Calculated properties

InAlPAs in #115, Cd_Al center, doped with 25% cadmium
functional: DFT-HSE06
calculated gap between filled and empty levels: 0.000 eV

Y₅NiAu₄(110) surface in #123, film thickness 5.0 Å
functional: DFT-r2SCAN
work function: 3.2 eV

RuPt₂Ni₂Al₅ in #99, Sn_Al center (site 2 of 5), doped with 10% tin
functional: DFT (LDA)
density of states within about 0.4 eV of the Fermi level: 0.393 states/eV per atom

Ni₄Zn₃Ge in #69
functional: OFR2
reflectance at 589 nm: 53.29 %
refractive index at 589 nm: 2.002
extinction coefficient at 589 nm: 2.852
refractive index at 193 nm: 1.678
extinction coefficient at 193 nm: 2.317

SrCu(112̄0) surface in #166, film thickness 8.5 Å
functional: PET-MAD-S 1.6 (machine-learned potential)
surface energy: 0.7 J/m2

In4NP3 in R3m, Pb substituting for In (site 6 of 8), 12.5% Pb
functional: DFT-r2SCAN
remark: doubtful: the k-mesh, or the interpolation on it, may be too coarse
mean distance from the doped site to its nearest neighbour: 2.251 Å

211 MAX phase Ti₂AlC, Ir_Al center, 1-in-8 replacement
functional: DFT-PBEsol
density of states within about 0.4 eV of the Fermi level: 0.534 states/eV per atom

Ba₄Sr₂Ca₃(010) surface in #12, film thickness 7.0 Å
functional: HISS
calculated band gap: 0.0 eV

HfSn₄S₆Se₄ in #156, neutral V_S center (site 3 of 6), supercell size: 45 atoms, reference: pure elements
functional: PET-OMAD-S+D3(BJ) (machine-learned potential)
formation energy: 2.0 eV

AlPS₄ (aluminium thiophosphate) in #12, 2D form, 3-layer stack
functional: HSE06+D3
calculated band gap: 3.2 eV

ScPtNiSn in F-43m
functional: DFT-r2SCAN
density of states within about 0.4 eV of the Fermi level: 0.567 states/eV per atom

ZrNbAlC in #186, In_Al center, 1-in-8 replacement
functional: MS1
remark: doubtful: it includes the strain energy of another functional's geometry
substitution energy: 0.1 eV

Co₂RhPd₁₂ in #12
functional: SevenNet-0 (machine-learned potential)
volume: 15 Å³/atom

YAuCuIn(110) surface in #216, film thickness 7.1 Å
functional: DFT-PBEsol
surface energy: 1.2 J/m2

TlCrO₂Cl₂ in #25
functional: rVV10
lowest optical phonon at the zone centre (negative if imaginary): 39.33 cm⁻¹

Ag₂Al₂SSe₃(100) surface in #5, film thickness 16.3 Å
functional: rVV10
calculated smallest direct gap: 1.406 eV

Cs₆BiSbTe₆ in #160
functional: MACE-MPA-0+D3(BJ) (machine-learned potential)
volume: 47 Å³/atom

CrIr₂Rh(100) surface in #139, film thickness 3.8 Å
functional: DFT (LDA)
remark: doubtful
magnetic moment: 0.0 μB/atom

LiCNS in #62, Te_S center, 1-in-16 replacement
functional: DFT-r2SCAN
substitution energy: 1.5 eV

BaAuNiSn₂(100) surface in #129, film thickness 9.4 Å
functional: HISS+SOC
work function: 3.8 eV

Ca₂SiTeSe₃ in #38
functional: DFT-PBEsol
remark: doubtful: the cell and its end members may not have kept one structure
energy of mixing from Ca2SiSe4 and Ca2SiTe4 in the Cmmm structure: -15.37 meV/atom

Pt2S3Se in P3m1, neutral Pt vacancy (site 2 of 4), 36-atom cell, from the pure elements
functional: PET-OMAD-S (machine-learned potential)
remark: doubtful: it includes the strain energy of another functional's geometry
formation energy: 3.6 eV

Hf₃Si₃N₈ in #5, neutral V_Hf center (site 1 of 2), supercell size: 28 atoms
functional: WC
calculated widest gap near the Fermi level: 0.517 eV
calculated gap between filled and empty levels: 0.517 eV

SrCuO2 in Cmcm, W substituting for Cu, 25% W
functional: DFT-r2SCAN
lattice constant a: 3.665 Å
lattice constant b: 15.89 Å
lattice constant c: 4.287 Å
mean distance from the doped site to its 4 nearest neighbours: 1.878 Å
change in volume per atom: 9.463 %

rutile vanadium(IV) oxide(110) surface in #136, film thickness 9.6 Å
functional: DFT-r2SCAN
density of states within about 0.2 eV of the Fermi level: 0.360 states/eV per atom
spin polarisation near the Fermi level: 100 %
largest spin moment on one atom: 1.383 μB

InGaSTe in Pm, neutral In vacancy (next to 1 In and 3 Te), 32-atom cell, from the pure elements
functional: DFT-HSE06
remark: doubtful: it includes the strain energy of another functional's geometry
formation energy: 2.6 eV

AlB₃As₄(112̄0) surface in #160, film thickness 7.0 Å
functional: r2SCAN+SOC
calculated band gap: 0.8 eV

YTaN₂O(110) surface in #26, film thickness 9.0 Å
functional: DFT-HSE06
calculated smallest direct gap: 2.839 eV
observed: bulk YTaN2O (alloy, Pnma): band gap 2.1 eV (diffuse reflectance)

V₇Ru in #229, neutral v_V center (next to 2 Ru and 6 V), 32-atom cell, Ru-rich growth conditions
functional: DFT-HSE06
remark: doubtful: it includes the strain energy of another functional's geometry
formation energy: 2.7 eV

La3AlGa3 in Imm2
functional: PET-MAD-S 1.6 (machine-learned potential)
transverse speed of sound in a polycrystal: 1.873 km/s
elastic Debye temperature: 210.3 K

BaNi4Au8 in I4/mmm, neutral O interstitial, 26-atom cell, from the pure elements
functional: BEEF-vdW
remark: doubtful: it includes the strain energy of another functional's geometry
formation energy: 0.4 eV

BaTiO₃ (barium metatitanate) in #15, (001) facet, film thickness 11.9 Å
functional: r2SCAN+D3(BJ)-ATM
electron affinity: 1.4 eV
observed: BaTiO3 (phase not stated): electron affinity 3.82 eV (conduction band minimum relative to vacuum)